When Ba2TiO4 (P21/c) is measured, the volume is 17.61 Å³/atom (diffraction).
Q: What does r2SCAN+rVV10 give for barium orthotitanate in I4/mmm, #139?
A: The volume is 15.1 Å³ per atom.